Computed values

MACE-MPA-0+D3(BJ) (machine-learned potential) gives ordered Na0.5Li0.5BeP (P-3m1) an atomic volume of 15 Å³ per atom.
BLYP gives the (100) surface of BaZn2Sb2 (P4/nmm) (12.6 Å film) (remark: doubtful: it includes the strain energy of another functional's geometry) a surface energy γ of 0.1 J m-2.
DFT-PBEsol gives a neutral gold antisite on the tin site (next to 4 Au, 3 Sb and 3 Sn) in Au2InSn2Sb (R3m) (periodic cell with 24 atoms) an average DOS within approximately ±0.4 eV of the Fermi level of 0.387 states/eV per atom.
DFT-r2SCAN gives a neutral Mg vacancy (next to 3 Ni and 5 Rh) in Mg4Rh3Ni (R-3m) (32-atom cell) an average DOS within approximately ±0.4 eV of the Fermi level of 0.634 states/eV per atom.
DFT-r2SCAN gives a neutral platinum vacancy defect (site 1 of 5) in Y3Pt12Ga (P4/mmm) (periodic cell with 32 atoms) a mean outward displacement of first-shell atoms from the defect site of -0.002 angstrom and a maximum host-atom displacement of 0.036 angstrom.
r²SCAN+SOC gives Pd2Ag7 (10-10) (P-31m) (4.3 Å thick film) (remark: doubtful) an average DOS within approximately ±0.2 eV of the Fermi level of 0.268 states/eV per atom.
DFT-HSE06 predicts that a neutral K-on-Tl antisite in KTlS (P21/m) (36-atom cell) has a calculated largest gap near E_F of 2.266 eV and a calculated energy gap between occupied and unoccupied states of 2.266 eV.
DFT-r2SCAN gives Ti4FeCoIn2 (P-1) an average distance between Fe and its 9 nearest neighbours of 2.539 angstrom.
DFT-PBEsol predicts that NbZn15Se16 (I-43m) (remark: doubtful) has a maximum local spin moment of 0.692 Bohr magnetons.
DFT-r2SCAN predicts that Sc2Zr2Ag (110) (I4/mmm) (6.7 Å thick film) has an electron work function of 3.3 eV.
PBEsol+DMFT gives an isolated sheet of CrAlSe3 (P2_1/m) (2-layer stack) a largest local d moment surviving at long times in the paramagnet of 3.250 Bohr magnetons and an instantaneous d-shell moment (maximum over sites) of 3.444 Bohr magnetons.
BEEF-vdW predicts that chromium-site molybdenum in Cr2Hf2C3 (P-1) (on 1 of 10 sublattice sites) (remark: doubtful: it includes the strain energy of another functional's geometry) has a substitution energy E_sub of 0.1 eV.
mTASK gives D019 Ni3Al (0001) (8.1 Å thick film) (remark: doubtful) an electron work function of 4.5 eV.
r²SCAN+D3(BJ)-ATM predicts that phosphorus-site sulfur (7-fold site) in Na6WP4 (P6_3mc) (on 1 of 16 sublattice sites) has a net spin magnetization integrated over the cell of 0.998 Bohr magnetons and a maximum local spin moment of 0.466 Bohr magnetons.
DD-PBE0 predicts that magnesium-site gallium in rocksalt MgO (on 1 of 16 sublattice sites) (remark: doubtful: the moment doesn't fit the electron count, so bands are partly filled on this k-mesh) has a calculated largest gap near E_F of 4.442 eV, a calculated energy gap between occupied and unoccupied states of 0.000 eV, a net spin magnetization integrated over the cell of 0.750 Bohr magnetons and a maximum local spin moment of 0.341 Bohr magnetons. Measurements on undoped MgO (Fm-3m) find a band gap of 7.8 eV.
vdW-DF3-opt2 gives vanadium-site silver in VRh (P4/mmm) (on 1 of 16 sublattice sites) an average DOS within approximately ±0.4 eV of the Fermi level of 1.102 states/eV per atom.